ordered Ba₀.₅Ca₀.₅Si₂ (space group C222₁, No. 20), +1.5% biaxial strain in the (010) plane by PBEsol → lattice constant a 9.240 Å, lattice constant b 9.226 Å, lattice constant c 6.621 Å, density 3.410 g/cm³, mean distance to the nearest neighbour 2.657 Å, shortest distance from Ba to its first shell of neighbours 3.254 Å
Co₃NiSi₈ (space group Pm3̄m, No. 221), at 12 GPa by PBE → density of states within about 0.4 eV of the Fermi level 0.278 states/eV per atom
ordered GaSe₀.₂₅S₀.₇₅ (space group P3m1, No. 156), +1.5% biaxial strain in the (0001) plane, other dimensions held by PBE+D3(BJ) → lowest optical phonon at the zone centre (negative if imaginary) 19.59 cm⁻¹
ordered Zr₀.₅Ti₀.₅O₂ (space group I4̄m2, No. 119), -1% biaxial strain in the (001) plane by PET-MAD-S 1.6 (machine-learned potential) → volume 13 Å³ per atom
rock-salt rubidium chloride by PBEsol (remark: without LO-TO splitting) → highest zone-center phonon 114 cm⁻¹; vs observed: RbCl (Fm-3m): highest zone-centre phonon 118 cm⁻¹ (film, far-infrared transmission)
ordered ZrS₁.₅Se₀.₅ (space group P3m1, No. 156) by r2SCAN+rVV10 → hole mass (harmonic mean over directions) 0.333 m_e
CsCl-type silver(I) bromide by SCAN → volume 22 Å³ per atom; vs observed: AgBr (Fm-3m): volume 24.04 Å³/atom (diffraction)
TaNbV₂O₁₀ (space group Pm, No. 6), +2% uniaxial strain along [010] by PBE → volume 13 Å³ per atom
Pb₂SnTiO₆ (space group P4/mmm, No. 123), at 3 GPa by PBE → calculated smallest direct gap 1.843 eV
hexagonal chromium disilicide, +1% uniaxial strain along [0001] by PBEsol → volume 12 Å³ per atom; vs observed: unstrained CrSi2 (P6422): volume 12.02 Å³/atom (diffraction)
GeSi2O6 (space group C222) by PBE → electron effective mass 0.55 electron masses
cubic spinel AgIn₅S₈ (space group F4̄3m, No. 216) by SevenNet-0 (machine-learned potential) → volume 24 Å³ per atom
BiSbTe3, sheet, +4.5% biaxial strain in its plane by SevenNet-0 (machine-learned potential) → energy relative to the unstrained cell 16.50 meV/atom, mean in-plane stress, positive in tension 1.770 N/m
hexagonal boron nitride, +2.4% uniaxial strain along [11-20] by non-SCC DFTB+LJ (tight binding) → electron effective mass 0.60 electron masses
HgZn3S3Se (space group P3m1) by PET-OMat-S (machine-learned potential) → lowest optical phonon at the zone centre (negative if imaginary) 27.20 cm⁻¹
WO3 (space group P4/nmm), -3% biaxial strain in the (001) plane by PBE → volume 14 Å³ per atom; vs observed: unstrained WO3 (P4/nmm): volume 13.83 Å³/atom (diffraction)
ordered GaP₀.₅As₀.₅ (space group P3m1, No. 156) by HSE03 → calculated smallest direct gap 1.392 eV; vs observed: GaP0.5As0.5 (alloy, F-43m): smallest direct gap 2.04 eV (polycrystal, 1e+17 carriers per cm³, 300 K, electroreflectance)
Sr2ScTaO6 (space group C2/c), +1% biaxial strain in the (001) plane by r2SCAN+D3(BJ) → energy relative to the unstrained cell 2.370 meV/atom, mean in-plane stress, positive in tension 3.124 GPa
ZrNbC (space group P2/m, No. 10) by PET-OMat-S (machine-learned potential) (remark: without LO-TO splitting) → highest zone-center phonon 622 cm⁻¹
InAs₂AlN₄ (space group P4̄m2, No. 115) by PBEsol → calculated band gap 0.0 eV
Ga₃N₂As (space group Imm2, No. 44) by PBE+D4 → density of states within about 0.2 eV of the Fermi level 0.049 states/eV per atom
Li₂AgIn (space group F4̄3m, No. 216) by PET-OMAD-S (machine-learned potential) → shear modulus (Hill average) 18.77 GPa, Young's modulus (Hill average) 49.94 GPa, elastic constant C11 57.79 GPa, elastic constant C12 44.49 GPa, elastic constant C44 36.40 GPa, Poisson's ratio (Hill average) 0.330
TiO2 (space group P6222) by SCAN → electron effective mass 1.23 electron masses; vs observed: TiO2 (anatase, I41/amd): electron mass 1 m_e (single crystal)
cubic perovskite SRO by PW91 → magnetic moment 0.3 μB per atom; vs observed: SrRuO3 (orthorhombic perovskite, Pnma): saturation moment per atom 0.28 μB
CdAlGaS₄ (space group I4̄, No. 82), -3% biaxial strain in the (110) plane, other dimensions held by PBEsol (remark: doubtful) → shortest distance from Ga to its first shell of neighbours 2.280 Å, longest distance from Ga to its first shell of neighbours 2.289 Å
InGa3Al2N6 (space group P3m1), +2% biaxial strain in the (11-20) plane, other dimensions held by HSE06@PBE → calculated smallest direct gap 1.943 eV
Pb3ZrNb2O9 (space group Cm) by HSEsol → calculated band gap 0.0 eV
ordered In₀.₅Al₀.₅Sb (space group R3m, No. 160) by PBE → volume 33 Å³ per atom
InGaPBi (space group R3m, No. 160) by PBE → density of states within about 0.2 eV of the Fermi level 0.071 states/eV per atom, shear modulus (Hill average) 23.36 GPa, Young's modulus (Hill average) 59.74 GPa, elastic constant C11 80.82 GPa, elastic constant C12 30.71 GPa, elastic constant C13 23.31 GPa
K₂SiF₆ (potassium fluorosilicate) (space group Fm3̄m, No. 225), +0.5% biaxial strain in the (111) plane by HSE06@PBE → calculated smallest direct gap 10.41 eV; vs observed: unstrained K2SiF6 (Fm-3m): optical gap 9.6 eV (powder, 7.3 K, exciton peak in synchrotron VUV luminescence excitation spectrum)
CdCl2-type nickel(II) chloride by LDA+U → calculated band gap 2.7 eV; vs observed: band gap 4.7 eV
Sc₂PtCdZn₂ (space group Amm2, No. 38) by PET-OMAD-S (machine-learned potential) → lowest optical phonon at the zone centre (negative if imaginary) 39.41 cm⁻¹